DFT results

Crystal  Symmetry  System  Method  Theoretical band gap [eV]  observed
Sc5CuSe6S2  R3m  -  LDA  0.96  -
FrAgSnCl4F2  C2  -  r2SCAN  2.67  -
(110) B2 ScZn surface  -  film thickness 4.7 Å  HSE06  0.00  -
(11-20) Cr2Mn surface  P-3m1  film thickness 9.8 Å  HISS  0.00  -
(010) ordered LaP0.2As0.8 surface  Immm  film thickness 9.1 Å  HISS  0.35  -
(100) Cs2MoOF5 surface  I4mm  film thickness 12.9 Å  HSE06  3.10  -
NbFeSe2  P21/c  -  HSE06+D3(BJ)  0.00  -
(100) ordered PbSe0.5Te0.5 surface  Pmn21  film thickness 6.8 Å  HSE06  0.97  bulk PbSe0.5Te0.5 (alloy, Fm-3m): band gap = 0.3 eV (300 K, optical gap)